DFT results

Within hybrid DFT (HSE06), As1 O6 Sb1 Sc2 in R3m, No. 160 (-0.8% biaxial strain in the (10-10) plane) is found to have a volume of 15 Å³/atom. Ni1 Si1 Ti1 in P63mc, No. 186 was studied in PET-OMat-S (machine-learned potential), where its volume equals 13 Å³/atom. In the lab, Ni1 Si1 Ti1 (Pnma) shows a volume of 13.19 Å³/atom (diffraction).